First-principles data

| Formula | Space group | Method | Calculated band-gap energy [eV] | experiment |
|---|---|---|---|---|
| RuSrO4 | I41/amd | r²SCAN | 1.2 | - |
| α-BeO | - | r²SCAN | 8.5 | band gap = 10.6 eV (wurtzite) |
| Sn8Sr8K8HCl38F | P1 | HSE06 | 3.9 | - |
| Mo5Li12PoO24 | P1 | HSE06 | 3.8 | - |
| RaCd30S31 | R-3 | r²SCANh | 1.5 | - |
| TiZr2Cr2O12 | C2/c | HSE06 | 3.2 | - |
| HgRaTe2 | I4/mcm | HSE06 | 1.1 | - |
| ScSbO3 | R-3 | HSE06 | 4.0 | - |
| SbTeSe | P-1 | r²SCAN+D4 | 0.2 | - |
| Ni2Mg3Ge | Fd-3m | r²SCAN | 0.0 | - |
| GaInTe2 | Pbca | HSE06 | 1.2 | - |
| RhScTe | F-43m | HSE06 | 1.1 | - |
| W7ZrCa23PoO48 | P-1 | r²SCANh | 2.0 | - |
| Sc2Mn3O6 | C2/m | HSE06 | 3.5 | - |
| NiHfMg2 | Cmcm | r²SCAN | 0.0 | - |
| Sr3AsI3 | I4132 | r²SCAN | 2.2 | - |
| Sn12Ge4O31S | Fmm2 | HSE06 | 2.1 | - |
| BeZnMg2Te4 | Pc | DD-r²SCANH with spin-orbit coupling | 3.4 | - |
| PtHgS2 | P21/c | HSE06 | 2.0 | - |
| Gd3ScO6 | Cmc21 | HSE06 | 5.2 | - |
| CuSrF4 | Pnma | HSE06 | 4.5 | - |
| PdBi2O4 | P4/ncc | HSE06 | 1.6 | - |
| tetragonal perovskite VPbO3 | - | HSE06 | 3.2 | - |
| Al8SbP7 | P3m1 | HSE06 | 2.0 | - |
| ScLaO3 | P63/mmc | HSE06 | 4.9 | ScLaO3 (Pnma): band gap = 6.0 eV (onset of optical conductivity) |
| Ag2MgGeO4 | I-4 | HSE06 | 2.0 | - |
| TaO5As | P41212 | HSE06 | 5.1 | - |
| Al2AgNaO4 | Pc | HSE06 | 3.2 | - |
| Be2SeS | I-42d | evGW0 | 4.6 | - |
| Re3Nb5 | Im-3m | revTPSS | 0.0 | - |
| alpha-GeS | - | HSE06 | 1.3 | band gap = 1.8 eV (300 K) |
| In2SiO5 | P-1 | HSE06 | 4.1 | - |